First-principles data

Experimentally, BaNiGe (Pnma) has a volume of 25.03 Å³/atom (293 K, diffraction). We ran MACE-MPA-0 (machine-learned potential) on orthorhombic BaNiGe [No. 64] and found that its volume is 26 Å³ per atom.
When tetragonal Al2PSb [No. 122] is calculated with r2SCAN, the volume is 25 Å³ per atom.
We ran r2SCAN on tetragonal La6ZnIn [No. 139] and found that its volume is 33 Å³ per atom.
When monoclinic NiPtBi3 [No. 11] is calculated with MACE-MPA-0 (machine-learned potential), the volume is 24 Å³ per atom.
We ran PBEsol on orthorhombic AgZn2GaO4 [No. 23] and found that its volume is 13 Å³ per atom.
We ran PBEsol on tetragonal SrB2C2 [No. 127] and found that its volume is 12 Å³ per atom.
When tetragonal Ba4SbTe2Br [No. 139] is calculated with HSE06, the volume is 43 Å³ per atom.
We ran PBEsol on hexagonal Ca3Pd2Ga3Ge [No. 189] and found that its volume is 20 Å³ per atom.
Experimentally, Ag (P63/mmc) has a volume of 18.04 Å³/atom (diffraction). When 4H-Ag [No. 194] is calculated with PET-MAD-S 1.6 (machine-learned potential), the volume is 17 Å³ per atom.
We ran PET-MAD-S 1.6 (machine-learned potential) on Sr2Ag2In [C2/c] and found that its volume is 28 Å³ per atom.
We ran PBEsol on monoclinic ScAgTiSeS3 [No. 12] and found that its volume is 21 Å³ per atom.
We ran r2SCAN on Pd4S [P-421c] and found that its volume is 15 Å³ per atom.